rev-vdW-DF2 predicts that V2WMoSe8 (P-6m2) (on the lattice of V2WMoS8) has a density of states within about 0.4 eV of the Fermi energy of 0.400 states/eV per atom, a spin polarisation of the electronic states near the Fermi level of -6.49 % and a maximum spin magnetic moment on a single atom of 0.387 μ_B.
MACE-MPA-0 (machine-learned potential) gives Ti3VO8 (Cmmm) (+2.4% biaxial strain in the (001) plane, other dimensions held) a strain energy per atom of 13.83 meV per atom and a mean biaxial stress (tension positive) of 8.145 GPa.
LAK predicts that PbAl2ZrO6 (I-42m) has a harmonic mean of the directional hole effective masses of 0.795 m_0.
PBEsol predicts that Ta2S5 (Pmm2) has a mean atomic volume of 22 Å³/atom.
PET-OMat-S (machine-learned potential) gives Ba2TiSnO6 (Fm-3m) a lowest Γ-point phonon frequency excluding acoustic modes (imaginary reported as negative) of 117.6 1/cm.
GFN1-xTB (tight binding) predicts that Ga3Al3P5As (Pmm2) has a G_Hill of 33.82 GPa, an E_Hill of 85.47 GPa, a VRH Poisson's ratio of 0.263, a calculated Vickers hardness (empirical relation) of 5.107 GPa, a longitudinal sound speed in the polycrystalline material of 5.678 km s⁻¹ and a transverse acoustic velocity v_T in polycrystalline form of 3.218 km s⁻¹.
PBE predicts that GaAl2AsSb2 (P3m1) (+2% biaxial strain in the (11-20) plane) has a lattice strain perpendicular to the (11-20) planes of -1.040 %.
PET-OMAD-S (machine-learned potential) gives WPN3 (Amm2) (+2% biaxial strain in the (010) plane) a mean atomic volume of 14 Å³/atom.
r2SCAN+rVV10 predicts that TaNb2P3 (C2) has a calculated electronic band gap of 0.0 eV.
PBEsol gives Pb2Mn2PAs (Pmm2) a magnetic moment per atom of 0.0 μ_B/atom.
PBEsol predicts that Ca3Ag3SbPAs (P-6) has a mean atomic volume of 21 Å³/atom.
PBE gives KNaO (F-43m) an a-axis lattice constant of 6.106 Å, a ρ of 2.279 g/cc, an average nearest-neighbor distance ⟨d_NN⟩ of 2.644 Å, a minimum first-shell coordination distance d_min of Na of 2.644 Å and a longest Na–neighbour distance in the first coordination sphere of 2.644 Å.
r2SCAN gives Sr2HfZrO6 (I4/m) (+1.6% biaxial strain in the (001) plane, other dimensions held) a CBM effective mass of 0.65 m_0.
PBE gives L21 Ni2MnSn a density of states within about 0.2 eV of the Fermi energy of 0.651 states/eV per atom, an avg. Fermi velocity v_F of 4.493 10⁵ m/s, a spin polarisation of the electronic states near the Fermi level of -26.23 % and a maximum spin magnetic moment on a single atom of 3.544 μ_B.
MACE-MPA-0 (machine-learned potential) gives WTiV2O8 (P2/m) (+1.5% uniaxial strain along [001]) a strain energy per atom of 0.974 meV per atom and a uniaxial tensile stress (negative in compression) of 1.896 GPa.
PBEsol predicts that ScPb2TaO6 (Pmm2) (+1% biaxial strain in the (001) plane) has a lowest Γ-point phonon frequency excluding acoustic modes (imaginary reported as negative) of -101.8 1/cm, a mean electronic dielectric constant ε_∞ of 6.470 and a long-wavelength index of refraction (isotropic average) of 2.544. In the lab, unstrained ScPb2TaO6 (perovskite) shows a refractive index of 2.489 (single crystal, at 590 nm, prism critical angle).
PBE0@PBE gives orthorhombic MgSiN2 (Pna21) (+2.4% biaxial strain in the (010) plane) a calculated minimum direct energy gap of 6.263 eV. When MgSiN2 (Pna21) is measured, the smallest direct gap is 6.35 eV (film, optical transmittance).
PW91 gives HgTe (P3221) a CBM effective mass of 0.42 m_0. As measured, HgTe (phase not stated) has an electron mass of 0.03 m_e (bulk, approximate value).
PBEsol predicts that BaPbTi2O6 (P4/mmm) has a mean atomic volume of 12 Å³/atom.
r2SCAN gives SnMoSe4 (P-6m2) (+2.25% biaxial strain in the (0001) plane) a density of states within about 0.2 eV of the Fermi energy of 0.191 states/eV per atom.
WC predicts that Ti4CrN5 (R-3m) (at 3 GPa) has a density of states within about 0.2 eV of the Fermi energy of 0.432 states/eV per atom, a spin polarisation of the electronic states near the Fermi level of -2.29 % and a maximum spin magnetic moment on a single atom of 2.066 μ_B.
PBE+D3 predicts that Al2NP (R3m) (remark: without LO-TO splitting) has a maximum zone-center phonon frequency (no LO-TO splitting) of 639 1/cm.
EAM (force field) predicts that cubic Laves phase ZrMo2 (+0.8% biaxial strain in the (001) plane) has a lowest Γ-point phonon frequency excluding acoustic modes (imaginary reported as negative) of 122.2 1/cm.
PBE gives Sc2TiBiO6 (R3) (+2.4% biaxial strain in the (11-20) plane) a calculated electronic band gap of 0.2 eV.